Relaxed structures from a DFT study of interstitial Co in HfO2 (P42/nmc)

They can include metastable forms and reference structures, such as a clean host or a free molecule. Learned potentials proposed many of the starting structures, and made any amorphous part.

A periodic cell (CoHf20O40, charge +3), relaxed in r2SCAN with forces of up to 0.22 eV/Å left:
61
Lattice="3.5764 7.1528 -5.2019 3.5764 7.1528 5.2019 7.1528 -3.5764 -5.2019" pbc="T T T"
O 9.736 2.594 -7.928
O 8.015 4.507 -7.536
Hf 6.237 4.507 -6.482
Hf 9.777 4.475 -6.477
O 6.264 6.505 -5.718
O 6.269 2.674 -5.413
O 9.804 2.681 -5.402
O 9.837 6.252 -5.386
O 13.434 9.864 -5.349
O 8.102 0.865 -4.925
O 4.549 4.51 -4.943
O 7.96 4.501 -4.94
O 11.641 8.075 -4.945
O 8.106 8.039 -4.795
Co 6.236 8.028 -4.537
Hf 4.59 2.655 -3.966
Hf 8.027 2.694 -3.962
Hf 11.613 6.278 -3.972
Hf 7.864 -0.853 -3.837
Hf 4.276 6.189 -3.796
Hf 8.213 6.21 -3.822
Hf 11.609 9.818 -3.842
Hf 8.209 9.872 -3.806
O 6.246 6.639 -3.234
O 6.244 9.41 -3.226
O 2.721 2.681 -3.068
O 6.166 -0.908 -2.789
O 6.34 2.656 -2.787
O 9.715 2.665 -2.781
O 9.911 6.216 -2.785
O 9.896 9.876 -2.735
O 4.573 0.931 -2.43
O 8.093 0.677 -2.311
O 4.513 4.532 -2.333
O 7.976 4.622 -2.332
O 8.133 8.027 -2.272
O 11.624 7.965 -2.322
O 7.977 11.537 -2.342
O 4.365 7.991 -2.249
Hf 2.674 0.882 -1.87
Hf 6.299 0.847 -1.309
Hf 2.67 4.427 -1.274
Hf 9.769 4.481 -1.298
Hf 6.245 8.025 -1.339
Hf 9.859 8.023 -1.265
Hf 6.241 4.338 -1.229
Hf 6.251 11.719 -1.22
O 2.61 2.411 -0.506
O 6.277 6.191 -0.473
O 6.272 9.862 -0.467
O 6.216 2.615 -0.151
O 9.82 6.236 -0.19
O 8.022 4.401 0.248
O 4.369 4.402 0.258
O 4.53 8.03 0.281
O 8.006 8.032 0.263
O 0.79 0.872 0.434
Hf 8.033 6.205 1.216
Hf 4.312 6.256 1.26
O 6.198 6.22 2.131
O 4.347 7.953 2.788

A periodic cell (CoHf20O40, charge +3, atomic moments summing to 2 μB), relaxed in r2SCAN with forces of up to 0.22 eV/Å left:
61
Lattice="3.5764 7.1528 -5.2019 3.5764 7.1528 5.2019 7.1528 -3.5764 -5.2019" pbc="T T T"
O 9.826 2.712 -8.085
O 8.027 4.451 -7.635
Hf 6.236 4.448 -6.553
Hf 9.832 4.45 -6.564
O 6.292 6.181 -5.563
O 6.192 2.669 -5.5
O 9.891 2.692 -5.475
O 9.801 6.272 -5.494
O 13.578 9.915 -5.478
O 7.992 0.966 -5.074
O 8.086 4.386 -5.093
O 4.448 4.412 -5.024
O 11.628 8.142 -5.029
O 7.826 8.039 -4.739
O 4.858 8.051 -4.631
Hf 8.15 6.092 -4.053
Hf 7.951 -0.725 -4.009
Hf 8.048 2.682 -3.979
Hf 4.393 6.104 -3.963
Hf 8.124 9.987 -4.016
Hf 4.518 2.668 -3.872
Hf 11.66 6.391 -3.876
Hf 11.609 9.847 -3.884
Co 6.308 8.043 -3.379
O 6.282 6.253 -3.047
O 6.244 9.826 -3.045
O 6.274 -0.956 -2.89
O 6.309 2.647 -2.875
O 2.703 2.663 -2.897
O 9.778 2.706 -2.853
O 9.807 6.316 -2.886
O 9.813 9.769 -2.894
O 7.991 4.521 -2.483
O 8.098 0.828 -2.449
O 4.504 4.495 -2.427
O 11.622 8.053 -2.404
O 8.011 11.603 -2.429
O 4.518 0.885 -2.242
O 7.834 8.084 -2.169
O 4.59 7.971 -2.104
Hf 6.348 0.872 -1.39
Hf 9.722 4.496 -1.408
Hf 9.797 8.05 -1.353
Hf 2.704 0.897 -1.305
Hf 6.248 4.42 -1.312
Hf 2.701 4.5 -1.35
Hf 6.28 11.708 -1.286
Hf 6.212 8.052 -0.838
O 2.702 2.765 -0.36
O 6.129 2.644 -0.302
O 9.912 6.215 -0.286
O 6.32 6.167 -0.23
O 6.197 9.941 -0.232
O 8.047 4.396 0.154
O 4.502 4.546 0.173
O 8.039 8.009 0.385
O 4.521 8.086 0.481
Hf 8.006 6.158 1.314
Hf 4.425 6.256 1.352
O 6.241 6.276 2.308
O 4.435 8.038 3.059

A periodic cell (CoHf20O40, charge +1, atomic moments summing to 2 μB), relaxed in r2SCAN with forces of up to 0.22 eV/Å left:
61
Lattice="3.5764 7.1528 -5.2019 3.5764 7.1528 5.2019 7.1528 -3.5764 -5.2019" pbc="T T T"
O 9.844 2.735 -8.089
O 8.035 4.46 -7.554
Hf 9.864 4.468 -6.552
Hf 6.268 4.429 -6.487
O 6.231 2.642 -5.485
O 9.864 2.715 -5.485
O 6.239 6.21 -5.539
O 9.796 6.247 -5.468
O 13.493 9.819 -5.492
O 8.058 0.937 -4.984
O 4.478 4.401 -4.999
O 8.034 4.42 -4.983
O 11.571 8.08 -4.945
O 7.917 8.034 -4.78
Hf 4.435 6.135 -3.972
Hf 8.089 9.95 -3.97
Hf 8.001 -0.787 -3.938
Hf 4.48 2.672 -3.859
Hf 8.051 2.678 -3.92
Hf 8.099 6.144 -3.938
Hf 11.633 6.32 -3.87
Hf 11.626 9.83 -3.884
Co 6.261 8.043 -3.442
O 6.257 6.056 -2.971
O 6.266 10.03 -2.973
O 6.27 -0.951 -2.863
O 2.67 2.603 -2.891
O 9.822 2.61 -2.886
O 6.278 2.745 -2.886
O 9.828 6.313 -2.863
O 9.832 9.773 -2.887
O 8.008 0.901 -2.353
O 4.421 4.441 -2.384
O 8.093 4.456 -2.353
O 11.642 8.05 -2.353
O 8.103 11.645 -2.384
O 4.52 0.92 -2.234
O 4.587 8.05 -2.2
O 7.934 8.039 -2.199
Hf 6.232 4.454 -1.375
Hf 9.813 8.042 -1.351
Hf 6.293 11.63 -1.375
Hf 2.685 0.891 -1.31
Hf 6.298 0.884 -1.275
Hf 2.679 4.503 -1.286
Hf 9.802 4.472 -1.273
Hf 6.261 8.043 -0.964
O 2.702 2.722 -0.337
O 6.182 2.69 -0.291
O 9.878 6.262 -0.266
O 6.305 6.175 -0.238
O 6.216 9.91 -0.239
O 4.463 4.531 0.203
O 8.103 4.428 0.257
O 1.025 0.899 0.422
O 8.015 8.021 0.388
O 4.503 8.063 0.386
Hf 8.043 6.188 1.332
Hf 4.469 6.259 1.343
O 6.277 6.331 2.312
O 4.426 8.018 2.968

A periodic cell (CoHf20O40, charge -1), relaxed in r2SCAN with forces of up to 0.25 eV/Å left:
61
Lattice="3.5764 7.1528 -5.2019 3.5764 7.1528 5.2019 7.1528 -3.5764 -5.2019" pbc="T T T"
O 9.674 2.747 -7.998
O 8.026 4.599 -7.517
Hf 6.262 4.37 -6.5
Hf 9.793 4.404 -6.456
O 6.439 6.211 -5.738
O 6.199 2.609 -5.499
O 9.86 2.624 -5.425
O 9.788 6.19 -5.414
O 13.316 9.802 -5.402
O 8.018 0.851 -4.852
O 8.061 4.342 -4.931
O 4.456 4.451 -4.937
O 8.086 8.004 -4.892
O 11.581 7.968 -4.862
Co 6.229 7.593 -4.318
Hf 4.495 2.595 -3.979
Hf 8.139 -1.059 -3.942
Hf 8.133 6.088 -3.898
Hf 11.612 6.18 -3.869
Hf 7.934 9.75 -3.884
Hf 11.514 9.802 -3.943
Hf 8.059 2.602 -3.814
Hf 4.287 6.123 -3.787
O 6.224 2.938 -2.968
O 6.243 6.117 -2.985
O 2.702 2.669 -2.949
O 9.872 2.755 -2.854
O 9.788 9.923 -2.899
O 6.354 -0.85 -2.806
O 9.844 6.306 -2.81
O 6.216 10.22 -2.848
O 4.605 1.004 -2.367
O 8.087 4.509 -2.284
O 4.356 4.554 -2.277
O 4.395 8.017 -2.311
O 8.066 8.131 -2.287
O 11.584 8.058 -2.278
O 8.101 11.828 -2.285
O 8.006 1.173 -2.188
Hf 2.751 0.888 -1.505
Hf 6.228 8.009 -1.427
Hf 6.215 4.429 -1.332
Hf 9.857 4.383 -1.292
Hf 2.605 4.464 -1.261
Hf 6.291 11.618 -1.291
Hf 6.292 0.807 -1.224
Hf 9.813 7.941 -1.249
O 6.103 6.257 -0.431
O 6.291 2.636 -0.315
O 2.637 2.685 -0.346
O 6.291 9.78 -0.333
O 9.871 6.161 -0.217
O 0.82 0.745 0.284
O 4.502 4.397 0.301
O 7.958 4.477 0.296
O 8.097 7.948 0.262
O 4.398 8.04 0.275
Hf 4.504 6.203 1.242
Hf 8.174 6.207 1.341
O 6.315 6.492 2.11
O 4.456 8.124 2.879

A periodic cell (CoHf20O40, charge -1, atomic moments summing to 1.8 μB), relaxed in r2SCAN with forces of up to 0.14 eV/Å left:
61
Lattice="3.5764 7.1528 -5.2019 3.5764 7.1528 5.2019 7.1528 -3.5764 -5.2019" pbc="T T T"
O 9.813 2.721 -8.159
O 8.08 4.566 -7.57
Hf 9.884 4.42 -6.59
Hf 6.31 4.447 -6.54
O 9.967 2.67 -5.576
O 6.328 6.25 -5.555
O 13.187 9.813 -5.603
O 6.154 2.678 -5.485
O 9.857 6.13 -5.48
O 4.48 4.574 -5.054
O 8.071 0.925 -4.959
O 8.031 4.345 -5.013
O 8.36 8.025 -4.858
O 11.425 8.023 -4.848
Hf 8.075 6.152 -4.054
Hf 8.109 -0.947 -4.012
Hf 4.452 2.847 -3.965
Hf 11.653 9.879 -4.047
Hf 4.533 6.321 -3.918
Hf 8.122 9.816 -3.887
Hf 8.011 2.63 -3.827
Hf 11.592 6.274 -3.827
Co 6.343 8.019 -3.245
O 9.889 2.607 -2.985
O 6.339 5.969 -2.961
O 6.259 10.116 -2.951
O 6.374 -0.924 -2.867
O 2.725 2.608 -2.899
O 6.174 2.66 -2.899
O 9.942 9.839 -2.871
O 9.738 6.291 -2.845
O 8.062 4.306 -2.371
O 4.432 4.471 -2.42
O 8.146 11.636 -2.421
O 8.032 1.028 -2.292
O 11.655 7.925 -2.314
O 4.58 7.972 -2.285
O 4.503 0.699 -2.187
O 8.015 8.27 -2.154
Hf 2.66 0.868 -1.368
Hf 6.261 4.455 -1.378
Hf 6.325 11.684 -1.444
Hf 2.704 4.439 -1.312
Hf 9.782 4.551 -1.28
Hf 9.879 8.091 -1.346
Hf 6.293 0.851 -1.224
Hf 6.272 8.102 -0.909
O 2.615 2.636 -0.354
O 6.31 2.727 -0.307
O 6.159 6.185 -0.314
O 9.731 6.377 -0.264
O 6.203 10.009 -0.237
O 0.517 0.866 0.22
O 4.421 4.386 0.181
O 8.037 4.556 0.241
O 4.532 8.055 0.36
O 7.886 8.094 0.463
Hf 4.495 6.161 1.204
Hf 8.13 6.293 1.401
O 6.237 6.306 2.268
O 4.416 8.137 2.911

A periodic cell (CoHf20O40, charge -3), relaxed in r2SCAN with forces of up to 0.24 eV/Å left:
61
Lattice="3.5764 7.1528 -5.2019 3.5764 7.1528 5.2019 7.1528 -3.5764 -5.2019" pbc="T T T"
O 9.56 2.709 -7.965
O 8.072 4.722 -7.456
Hf 6.269 4.408 -6.552
Hf 9.752 4.315 -6.36
O 6.586 6.259 -5.683
O 6.16 2.651 -5.59
O 9.881 6.112 -5.454
O 9.911 2.523 -5.409
O 13.245 9.727 -5.429
O 8.009 0.874 -4.926
O 8.068 4.331 -4.929
O 4.446 4.463 -4.907
O 11.659 7.855 -4.925
O 8.655 8.051 -4.874
Co 6.026 7.506 -4.265
Hf 11.455 9.733 -4.055
Hf 8.135 -1.108 -3.989
Hf 4.452 2.585 -3.978
Hf 8.045 6.23 -3.98
Hf 7.827 9.594 -3.921
Hf 8.082 2.635 -3.783
Hf 11.504 6.109 -3.839
Hf 4.192 6.099 -3.746
O 2.646 2.75 -2.967
O 6.208 2.948 -3.048
O 9.778 10.079 -2.993
O 6.385 -0.694 -2.869
O 9.913 2.912 -2.911
O 6.169 6.028 -2.927
O 9.766 6.279 -2.812
O 6.184 10.193 -2.817
O 11.458 8.061 -2.374
O 4.585 1.098 -2.298
O 8.032 4.487 -2.276
O 4.28 8.038 -2.26
O 8.081 8.186 -2.261
O 8.097 1.225 -2.23
O 4.294 4.552 -2.222
O 8.056 11.935 -2.211
Hf 6.182 7.978 -1.561
Hf 2.748 0.935 -1.433
Hf 6.172 4.446 -1.351
Hf 2.461 4.462 -1.359
Hf 6.355 0.769 -1.275
Hf 9.792 4.36 -1.276
Hf 9.776 7.931 -1.212
Hf 6.277 11.528 -1.228
O 6.592 2.666 -0.495
O 2.737 2.77 -0.351
O 6.172 6.271 -0.405
O 6.389 9.685 -0.348
O 9.881 6.179 -0.238
O 0.54 0.692 0.34
O 8.085 4.49 0.349
O 8.195 7.946 0.331
O 4.69 4.31 0.361
O 4.396 7.964 0.352
Hf 4.544 6.104 1.245
Hf 8.186 6.206 1.365
O 6.313 6.482 2.175
O 4.465 8.255 3.016

A periodic cell (CoHf20O40, charge -3, atomic moments summing to 1.7 μB), relaxed in r2SCAN with forces of up to 0.17 eV/Å left:
61
Lattice="3.5764 7.1528 -5.2019 3.5764 7.1528 5.2019 7.1528 -3.5764 -5.2019" pbc="T T T"
O 9.854 2.648 -8.092
O 8.21 4.544 -7.626
Hf 6.375 4.431 -6.687
Hf 9.872 4.339 -6.442
O 5.96 6.162 -5.688
O 5.87 2.702 -5.624
O 9.756 6.147 -5.571
O 13.103 9.892 -5.577
O 9.803 2.589 -5.435
O 7.772 4.252 -5.119
O 7.585 -2.664 -4.929
O 4.191 4.571 -4.911
O 8.274 8.021 -4.877
O 7.818 0.899 -4.836
O 11.378 8.025 -4.785
Hf 4.514 2.816 -3.968
Hf 8.314 5.891 -4.017
Hf 11.691 9.906 -4.02
Hf 8.223 -1.023 -3.905
Hf 4.615 6.342 -3.897
Hf 8.204 2.621 -3.793
Hf 11.737 6.269 -3.804
Hf 8.084 9.852 -3.828
Co 6.779 7.727 -3.657
O 6.253 2.694 -2.975
O 6.407 5.869 -3.042
O 6.425 -0.712 -2.926
O 10.038 2.662 -2.85
O 2.782 2.763 -2.851
O 9.957 9.866 -2.911
O 9.888 6.324 -2.826
O 6.243 10.136 -2.766
O 8.147 4.343 -2.391
O 4.528 4.476 -2.365
O 8.122 11.589 -2.381
O 4.459 8.037 -2.28
O 4.465 0.734 -2.196
O 8.091 1.182 -2.181
O 11.682 7.993 -2.243
O 8.038 8.256 -2.171
Hf 2.796 4.467 -1.387
Hf 6.343 4.469 -1.365
Hf 9.922 4.523 -1.355
Hf 6.3 0.874 -1.271
Hf 9.909 8.078 -1.291
Hf 6.371 11.703 -1.323
Hf 6.245 8.177 -1.162
Hf 2.75 0.896 -1.09
O 6.016 6.277 -0.494
O 6.242 2.712 -0.353
O 9.532 6.328 -0.36
O 2.524 2.776 -0.286
O 6.066 9.957 -0.226
O 4.407 4.42 0.222
O 7.852 4.569 0.252
O 4.478 8.054 0.341
O 7.741 8.087 0.446
Hf 4.594 6.186 1.213
Hf 8.207 6.324 1.352
O 6.323 6.097 2.16
O 4.594 8.154 2.936

A periodic cell (CoHf20O40, charge -2, atomic moments summing to 1 μB), relaxed in r2SCAN with forces of up to 0.31 eV/Å left:
61
Lattice="3.5764 7.1528 -5.2019 3.5764 7.1528 5.2019 7.1528 -3.5764 -5.2019" pbc="T T T"
O 9.611 2.738 -7.976
O 8.041 4.678 -7.484
Hf 6.26 4.389 -6.521
Hf 9.761 4.343 -6.411
O 6.515 6.245 -5.685
O 6.186 2.629 -5.553
O 9.881 2.569 -5.412
O 9.84 6.142 -5.43
O 13.281 9.773 -5.405
O 8.025 0.856 -4.867
O 8.07 4.334 -4.933
O 4.466 4.472 -4.932
O 11.612 7.917 -4.88
O 8.359 8.033 -4.948
Co 6.099 7.537 -4.212
Hf 4.471 2.595 -3.999
Hf 8.106 6.152 -3.957
Hf 11.484 9.78 -4.01
Hf 8.126 -1.092 -3.947
Hf 11.574 6.141 -3.854
Hf 7.849 9.66 -3.852
Hf 8.077 2.612 -3.788
Hf 4.226 6.121 -3.767
O 6.209 2.947 -3.024
O 6.232 6.042 -2.966
O 9.786 10.01 -2.963
O 2.688 2.705 -2.948
O 9.908 2.82 -2.87
O 6.362 -0.747 -2.837
O 9.805 6.311 -2.822
O 6.175 10.275 -2.836
O 4.581 1.047 -2.356
O 8.073 4.481 -2.296
O 4.326 4.56 -2.258
O 4.326 8.043 -2.276
O 11.551 8.039 -2.299
O 8.1 8.201 -2.252
O 8.085 11.865 -2.259
O 8.038 1.237 -2.183
Hf 2.755 0.885 -1.484
Hf 6.217 7.996 -1.488
Hf 6.207 4.428 -1.366
Hf 2.562 4.428 -1.283
Hf 9.833 4.376 -1.282
Hf 6.276 11.592 -1.261
Hf 6.302 0.784 -1.244
Hf 9.819 7.933 -1.226
O 6.474 2.66 -0.417
O 6.128 6.244 -0.422
O 2.654 2.658 -0.333
O 6.334 9.75 -0.338
O 9.877 6.176 -0.226
O 0.68 0.721 0.263
O 4.547 4.325 0.311
O 8.036 4.496 0.311
O 8.127 7.947 0.283
O 4.407 7.993 0.319
Hf 4.522 6.131 1.225
Hf 8.177 6.217 1.347
O 6.303 6.483 2.148
O 4.468 8.203 2.94

A periodic cell (CoHf20O40, charge -2, atomic moments summing to 2.6 μB), relaxed in r2SCAN with forces of up to 0.28 eV/Å left:
61
Lattice="3.5764 7.1528 -5.2019 3.5764 7.1528 5.2019 7.1528 -3.5764 -5.2019" pbc="T T T"
O 9.546 2.454 -7.94
O 8.03 4.583 -7.611
Hf 9.796 4.426 -6.485
Hf 6.319 4.306 -6.449
O 6.664 6.212 -5.832
O 9.921 2.667 -5.472
O 6.271 2.574 -5.387
O 9.776 6.15 -5.4
O 13.237 9.827 -5.388
O 8.079 4.264 -4.99
O 4.519 4.51 -5.007
O 8.217 0.818 -4.7
O 8.367 7.99 -4.706
O 11.352 8.084 -4.638
Co 6.379 7.816 -4.391
Hf 8.131 -1.165 -3.966
Hf 8.091 6.027 -3.988
Hf 11.536 10.067 -4.019
Hf 4.469 2.653 -3.941
Hf 4.745 -0.883 -3.789
Hf 4.138 6.183 -3.793
Hf 11.543 6.284 -3.81
Hf 7.968 9.778 -3.786
Hf 8.053 2.56 -3.725
O 6.179 6.007 -3.223
O 2.689 2.526 -2.977
O 9.937 2.672 -2.858
O 6.194 2.835 -2.893
O 9.695 6.258 -2.754
O 6.131 10.256 -2.774
O 6.478 -0.732 -2.688
O 9.933 9.782 -2.748
O 4.316 4.438 -2.37
O 8.06 4.413 -2.373
O 4.325 7.869 -2.419
O 8.218 11.693 -2.367
O 4.586 0.931 -2.286
O 8.015 8.274 -2.154
O 8.039 1.335 -1.986
O 11.602 7.606 -2.04
Hf 2.644 0.806 -1.664
Hf 6.185 4.477 -1.411
Hf 6.133 8.2 -1.433
Hf 6.405 11.7 -1.364
Hf 9.812 4.468 -1.284
Hf 9.775 7.987 -1.259
Hf 2.639 4.406 -1.161
Hf 6.29 0.881 -1.1
O 5.896 6.323 -0.653
O 2.746 2.479 -0.314
O 6.233 9.942 -0.274
O 6.229 2.785 -0.238
O 9.945 6.209 -0.153
O 0.929 0.614 0.044
O 7.84 4.69 0.13
O 4.426 8.141 0.176
O 4.373 4.41 0.271
O 8.084 7.978 0.315
Hf 4.503 6.28 1.096
O 6.315 6.513 1.966
O 4.351 8.099 2.745

A periodic cell (CoHf20O40, atomic moments summing to 1.1 μB), relaxed in r2SCAN with forces of up to 0.14 eV/Å left:
61
Lattice="3.5764 7.1528 -5.2019 3.5764 7.1528 5.2019 7.1528 -3.5764 -5.2019" pbc="T T T"
O 9.708 2.728 -8.016
O 8.021 4.554 -7.541
Hf 6.283 4.37 -6.477
Hf 9.805 4.385 -6.488
O 6.494 6.236 -5.725
O 6.205 2.595 -5.46
O 9.9 2.608 -5.462
O 9.825 6.145 -5.419
O 13.306 9.786 -5.434
O 8.099 0.844 -4.877
O 8.063 4.329 -4.947
O 4.508 4.492 -4.949
O 11.539 7.985 -4.859
O 8.246 8.004 -4.82
Co 6.225 7.886 -4.497
Hf 4.495 2.637 -3.97
Hf 8.073 -0.978 -3.859
Hf 8.105 6.099 -3.941
Hf 11.586 6.213 -3.854
Hf 11.562 9.814 -3.943
Hf 8.055 2.586 -3.833
Hf 4.293 6.168 -3.804
Hf 8.01 9.766 -3.808
O 6.236 6.36 -3.084
O 2.709 2.67 -2.914
O 9.852 2.722 -2.857
O 6.243 2.89 -2.94
O 6.3 -0.882 -2.79
O 9.797 6.329 -2.835
O 9.85 9.837 -2.838
O 6.231 10.156 -2.837
O 4.614 0.985 -2.368
O 4.4 4.548 -2.312
O 8.041 4.557 -2.319
O 11.626 7.977 -2.264
O 4.443 8.056 -2.269
O 8.124 11.739 -2.327
O 7.998 1.067 -2.236
O 8.007 8.181 -2.24
Hf 2.728 0.836 -1.664
Hf 6.227 4.372 -1.337
Hf 9.806 4.429 -1.253
Hf 6.225 8.016 -1.264
Hf 9.809 7.983 -1.313
Hf 6.296 11.616 -1.321
Hf 6.289 0.794 -1.182
Hf 2.652 4.353 -1.219
O 6.089 6.189 -0.45
O 2.638 2.509 -0.289
O 6.312 2.661 -0.284
O 6.28 9.849 -0.284
O 9.804 6.247 -0.225
O 4.422 4.348 0.269
O 8.012 4.472 0.271
O 4.485 8.03 0.312
O 7.966 7.979 0.286
O 0.66 0.803 0.361
Hf 4.453 6.169 1.205
Hf 8.164 6.217 1.314
O 6.28 6.431 2.092
O 4.401 8.141 2.901

A periodic cell (CoHf20O40, charge +2, atomic moments summing to 1 μB), relaxed in r2SCAN with forces of up to 0.14 eV/Å left:
61
Lattice="3.5764 7.1528 -5.2019 3.5764 7.1528 5.2019 7.1528 -3.5764 -5.2019" pbc="T T T"
O 9.753 2.633 -7.97
O 8.011 4.497 -7.534
Hf 6.244 4.493 -6.48
Hf 9.785 4.468 -6.488
O 6.273 6.41 -5.69
O 6.261 2.673 -5.434
O 9.81 2.674 -5.423
O 9.834 6.248 -5.412
O 13.425 9.84 -5.393
O 8.071 0.874 -4.923
O 4.52 4.488 -4.941
O 7.991 4.478 -4.932
O 11.622 8.066 -4.942
O 8.114 8.038 -4.806
Co 6.241 8.024 -4.533
Hf 4.559 2.652 -3.962
Hf 11.604 6.267 -3.969
Hf 8.03 2.682 -3.942
Hf 11.609 9.817 -3.859
Hf 7.902 -0.855 -3.837
Hf 4.316 6.183 -3.814
Hf 8.167 6.2 -3.827
Hf 8.172 9.877 -3.826
O 2.702 2.641 -3.061
O 6.24 6.475 -3.112
O 6.251 9.555 -3.125
O 6.18 -0.912 -2.807
O 9.748 2.646 -2.813
O 6.312 2.679 -2.82
O 9.891 6.229 -2.805
O 9.881 9.847 -2.777
O 4.557 0.925 -2.41
O 8.062 0.74 -2.314
O 4.476 4.498 -2.333
O 8.012 4.567 -2.325
O 4.387 8.016 -2.265
O 8.109 8.021 -2.279
O 11.629 7.982 -2.327
O 8.009 11.563 -2.339
Hf 2.673 0.885 -1.775
Hf 6.283 0.857 -1.295
Hf 2.665 4.433 -1.274
Hf 6.237 4.373 -1.266
Hf 9.786 4.471 -1.285
Hf 6.247 8.026 -1.341
Hf 9.853 8.024 -1.279
Hf 6.254 11.689 -1.256
O 2.625 2.516 -0.491
O 6.276 6.201 -0.426
O 6.261 9.855 -0.432
O 6.223 2.643 -0.2
O 9.82 6.237 -0.213
O 4.401 4.428 0.261
O 8.034 4.412 0.256
O 4.505 8.03 0.271
O 8.018 8.03 0.26
O 0.792 0.87 0.412
Hf 8.035 6.216 1.225
Hf 4.346 6.259 1.257
O 6.213 6.259 2.148
O 4.361 7.971 2.804

A periodic cell (CoHf20O40, charge +2, atomic moments summing to 3 μB), relaxed in r2SCAN with forces of up to 0.19 eV/Å left:
61
Lattice="3.5764 7.1528 -5.2019 3.5764 7.1528 5.2019 7.1528 -3.5764 -5.2019" pbc="T T T"
O 9.776 2.664 -8.037
O 8.01 4.478 -7.549
Hf 9.811 4.449 -6.538
Hf 6.248 4.477 -6.486
O 6.238 6.339 -5.58
O 6.241 2.654 -5.47
O 9.829 2.68 -5.466
O 13.434 9.801 -5.455
O 9.82 6.22 -5.447
O 8.076 0.892 -4.956
O 4.491 4.433 -4.97
O 7.994 4.442 -4.959
O 11.573 8.061 -4.958
O 8.094 8.026 -4.867
Co 6.246 8.029 -4.144
Hf 11.64 6.272 -3.952
Hf 7.887 -0.817 -3.882
Hf 4.525 2.637 -3.939
Hf 8.032 2.668 -3.939
Hf 4.328 6.132 -3.896
Hf 8.182 6.149 -3.881
Hf 11.609 9.819 -3.895
Hf 8.159 9.928 -3.901
O 2.697 2.638 -2.965
O 6.241 6.355 -3.025
O 6.249 9.701 -3.022
O 9.779 2.64 -2.857
O 6.286 2.689 -2.859
O 6.183 -0.916 -2.84
O 9.886 6.239 -2.839
O 9.863 9.813 -2.839
O 4.516 0.906 -2.38
O 4.463 4.5 -2.362
O 8.029 11.561 -2.364
O 8.029 0.792 -2.347
O 8.04 4.535 -2.349
O 4.448 8.036 -2.306
O 8.044 8.014 -2.31
O 11.633 8.001 -2.345
Hf 2.673 0.879 -1.595
Hf 6.256 0.862 -1.281
Hf 2.666 4.436 -1.284
Hf 6.244 4.419 -1.324
Hf 9.813 4.471 -1.28
Hf 9.83 8.037 -1.336
Hf 6.248 11.643 -1.32
Hf 6.245 8.03 -1.243
O 2.681 2.571 -0.375
O 6.214 2.684 -0.255
O 6.285 6.199 -0.348
O 6.216 9.862 -0.346
O 9.829 6.265 -0.245
O 8.075 4.422 0.244
O 4.427 4.477 0.232
O 0.821 0.881 0.339
O 4.512 8.034 0.266
O 7.987 8.028 0.262
Hf 8.005 6.214 1.246
Hf 4.387 6.273 1.267
O 6.219 6.265 2.237
O 4.403 7.996 2.827

A periodic cell (CoHf20O40, charge +4, atomic moments summing to 1 μB), relaxed in r2SCAN with forces of up to 0.26 eV/Å left:
61
Lattice="3.5764 7.1528 -5.2019 3.5764 7.1528 5.2019 7.1528 -3.5764 -5.2019" pbc="T T T"
O 9.725 2.584 -7.907
O 8.027 4.524 -7.558
Hf 6.25 4.492 -6.481
Hf 9.781 4.488 -6.475
O 6.289 6.511 -5.714
O 6.267 2.663 -5.403
O 9.806 2.69 -5.392
O 9.81 6.285 -5.383
O 13.47 9.896 -5.324
O 8.105 0.871 -4.95
O 7.958 4.494 -4.964
O 11.662 8.091 -4.974
O 4.552 4.502 -4.95
O 8.018 8.056 -4.763
Co 6.235 8.03 -4.51
Hf 4.595 2.632 -3.962
Hf 8.027 2.692 -3.975
Hf 11.614 6.3 -3.975
Hf 7.859 -0.822 -3.847
Hf 4.262 6.141 -3.771
Hf 8.218 6.183 -3.837
Hf 11.61 9.817 -3.838
Hf 8.227 9.911 -3.782
O 6.247 6.665 -3.237
O 6.244 9.386 -3.232
O 2.718 2.671 -3.072
O 6.174 -0.887 -2.793
O 6.358 2.645 -2.771
O 9.698 2.68 -2.766
O 9.902 6.201 -2.79
O 9.91 9.893 -2.713
O 4.58 0.948 -2.416
O 7.939 4.642 -2.36
O 7.979 11.545 -2.352
O 8.13 0.665 -2.338
O 4.51 4.524 -2.343
O 8.139 8.04 -2.273
O 11.614 7.953 -2.344
O 4.361 7.988 -2.244
Hf 2.674 0.881 -1.896
Hf 6.342 0.852 -1.352
Hf 2.658 4.437 -1.27
Hf 9.72 4.474 -1.347
Hf 6.247 8.025 -1.323
Hf 9.856 8.007 -1.264
Hf 6.219 4.322 -1.206
Hf 6.273 11.735 -1.198
O 2.581 2.404 -0.505
O 6.262 6.186 -0.478
O 6.288 9.867 -0.473
O 9.849 6.2 -0.187
O 6.183 2.584 -0.126
O 7.997 4.383 0.217
O 4.366 4.407 0.251
O 4.518 8.049 0.287
O 8.016 8.008 0.265
O 0.88 0.855 0.484
Hf 8.032 6.18 1.214
Hf 4.307 6.273 1.263
O 6.201 6.233 2.127
O 4.337 7.939 2.809
